Simulation summary

Q: What does LAK give for B1 potassium bromide?
A: The second-order elastic constant C33 is 48.0 GPa, the second-order elastic constant C44 is 5.4 GPa and the second-order elastic constant C66 is 5.4 GPa.
As measured, it has a C44 of 5.1 GPa (NaCl structure, 298 K, adiabatic).

Q: What does LAK give for Ni2Si (Pnma)?
A: The second-order elastic constant C33 is 329 GPa, the second-order elastic constant C44 is 61.9 GPa and the second-order elastic constant C66 is 91.0 GPa.

Task: estimate the DFT (LDA) result for Fe3Al (triiron aluminide) (Fm-3m).
Answer: second-order elastic constant C33 323 GPa, second-order elastic constant C44 174 GPa and second-order elastic constant C66 174 GPa
Experiment gives Fe3Al (Fm-3m) a C44 of 131.7 GPa.

Q: What does r2SCAN0 give for xenotime thulium(III) phosphate?
A: The second-order elastic constant C33 is 423 GPa, the second-order elastic constant C44 is 91.5 GPa and the second-order elastic constant C66 is 23.4 GPa.
Measurements on it find a C44 of 67 GPa (zircon, earlier measurement) and a C66 of 16 GPa (zircon, earlier measurement).

Task: estimate the DFT (PBE) result for beta-AgI (P63mc).
Answer: second-order elastic constant C33 39.1 GPa, second-order elastic constant C44 5.2 GPa and second-order elastic constant C66 5.8 GPa
In the lab, it shows a C33 of 35.4 GPa (β, single crystal, 298 K, constant electric field), a C44 of 3.73 GPa (295 K) and a C66 of 3.99 GPa (wurtzite, 298 K).

Q: What does optB86b-vdW give for rock-salt VN (Fm-3m)?
A: The second-order elastic constant C33 is 652 GPa, the second-order elastic constant C44 is 126 GPa and the second-order elastic constant C66 is 126 GPa.
Experimentally, VN (Fm-3m) has a C44 of 133 GPa (film, line-focus acoustic microscopy).

Task: estimate the vdW-DF-cx result for TbPO4 (terbium(III) phosphate) (I4_1/amd).
Answer: second-order elastic constant C33 366 GPa, second-order elastic constant C44 72.2 GPa and second-order elastic constant C66 15.0 GPa

Q: What does rev-vdW-DF2 give for cubic titanium(IV) carbide?
A: The second-order elastic constant C33 is 540 GPa, the second-order elastic constant C44 is 171 GPa and the second-order elastic constant C66 is 171 GPa.
When it is measured, the C44 is 177 GPa (single crystal).

Q: What does vdW-DF2 give for rock-salt silver monobromide (Fm-3m)?
A: The second-order elastic constant C33 is 48.9 GPa, the second-order elastic constant C44 is 7.6 GPa and the second-order elastic constant C66 is 7.6 GPa.
Experiment gives it a C44 of 7.25 GPa (single crystal).

Q: What does PBE+D3 give for europium iron garnet (EuIG)?
A: The second-order elastic constant C33 is 208 GPa, the second-order elastic constant C44 is 56.0 GPa and the second-order elastic constant C66 is 56.0 GPa.
When it is measured, the C44 is 76.2 GPa (ultrasonic velocities).

Task: estimate the B3LYP result for zinc-blende cadmium(II) telluride (F-43m).
Answer: second-order elastic constant C33 46.6 GPa, second-order elastic constant C44 20.3 GPa and second-order elastic constant C66 20.3 GPa
Measurements on it find a C44 of 19.9 GPa (cubic, single crystal).

Q: What does SCAN give for hübnerite (manganese tungsten oxide)?
A: The second-order elastic constant C33 is 281 GPa, the second-order elastic constant C44 is 65.3 GPa and the second-order elastic constant C66 is 36.5 GPa.

Task: estimate the r2SCAN+D4 result for rock-salt lead monoselenide (Fm-3m).
Answer: second-order elastic constant C33 133 GPa, second-order elastic constant C44 18.2 GPa and second-order elastic constant C66 18.2 GPa
Experimentally, PbSe (Fm-3m) has a C44 of 15.9 GPa (rock salt, 298 K).

Q: What does DFT (PBE) give for Ni (nickel) (Fm-3m)?
A: The second-order elastic constant C33 is 280 GPa, the second-order elastic constant C44 is 131 GPa and the second-order elastic constant C66 is 131 GPa.
Measurements on it find a C44 of 118.5 GPa (single crystal, magnetically saturated).

Q: What does DFT (LDA) give for caesium silver bismuth chloride double perovskite (Fm-3m)?
A: The second-order elastic constant C33 is 64.6 GPa, the second-order elastic constant C44 is 8.5 GPa and the second-order elastic constant C66 is 8.5 GPa.
In experiments on it, the C44 is 8.55 GPa (single crystal, 293 K, Brillouin light scattering).

Task: estimate the hybrid DFT (HSE06) result for hcp Re (P63/mmc).
Answer: second-order elastic constant C33 759 GPa, second-order elastic constant C44 149 GPa and second-order elastic constant C66 213 GPa
In experiments on it, the C33 is 683.5 GPa (hexagonal, single crystal, 298 K), the C44 is 168.5 GPa (hcp, single crystal, lowest temperature with data) and the C66 is 171.4 GPa (hexagonal, single crystal, 298 K).

Task: estimate the vdW-DF-cx result for Cs2AgBiBr6 (caesium silver bismuth bromide) (Fm-3m).
Answer: second-order elastic constant C33 45.4 GPa, second-order elastic constant C44 7.7 GPa and second-order elastic constant C66 7.7 GPa
As measured, Cs2AgBiBr6 (Fm-3m) has a C44 of 10.1 GPa (single crystal, 293 K, Brillouin light scattering).

Task: estimate the r2SCAN+D3 result for monoclinic lanthanum(III) phosphate.
Answer: second-order elastic constant C33 195 GPa, second-order elastic constant C44 48.1 GPa and second-order elastic constant C66 48.1 GPa

Task: estimate the MS2 result for fcc iridium.
Answer: second-order elastic constant C33 669 GPa, second-order elastic constant C44 294 GPa and second-order elastic constant C66 294 GPa
Experiment gives it a C44 of 256 GPa (fcc, 298 K).

Task: estimate the DFT (r2SCAN) result for cubic chromium(III) nitride.
Answer: second-order elastic constant C33 608 GPa, second-order elastic constant C44 161 GPa and second-order elastic constant C66 161 GPa

Q: What does SCAN give for crednerite CuMnO2?
A: The second-order elastic constant C33 is 396 GPa, the second-order elastic constant C44 is 28.4 GPa and the second-order elastic constant C66 is 42.8 GPa.

Task: estimate the r2SCAN+D3 result for Cd2SiO4 (Fddd).
Answer: second-order elastic constant C33 296 GPa, second-order elastic constant C44 23.9 GPa and second-order elastic constant C66 43.3 GPa

Task: estimate the OFR2 result for zinc-blende CdSe (F-43m).
Answer: second-order elastic constant C33 63.5 GPa, second-order elastic constant C44 21.5 GPa and second-order elastic constant C66 21.5 GPa

Q: What does rVV10 give for perovskite KNiF3 (Pm-3m)?
A: The second-order elastic constant C33 is 159 GPa, the second-order elastic constant C44 is 33.5 GPa and the second-order elastic constant C66 is 33.5 GPa.